Simulation summary

optB88-vdW predicts that Ni₂Bi₂S₃Se₃ (space group R3) has an average volume per atom of 23 Å3/atom.
rev-vdW-DF2 predicts that SbBN$_{2}$ (space group No. 160) has an average volume per atom of 11 Å3/atom.
DFT (LDA) gives ordered ZnS$_{0.5}$Se$_{0.5}$ (space group No. 156) (+2% biaxial strain in the (0001) plane) an average volume per atom of 21 Å3/atom.
DFT (LDA) gives In$_{2}$AlSb$_{3}$ (space group No. 156) an average volume per atom of 32 Å3/atom.
DFT (PBE) gives β-NaFeO2-type ZnGeN$_{2}$ (-2.4% biaxial strain in the (001) plane) an average volume per atom of 11 Å3/atom. Experiment gives unstrained ZnGeN2 (Pna21) a volume of 11.40 Å³/atom (diffraction).
DFT (PBEsol) gives ordered Hf$_{0.5}$Zr$_{0.5}$WCr (space group No. 44) (+1.6% uniaxial strain along [010]) an average volume per atom of 16 Å3/atom.
r2SCAN+D3(BJ) gives TaSnPt2S8 (space group P2/m) an average volume per atom of 20 Å3/atom.
PET-MAD-S 1.6 (machine-learned potential) gives Cu$_{2}$CdTiTe$_{4}$ (space group No. 121) (+0.5% uniaxial strain along [110]) an average volume per atom of 29 Å3/atom.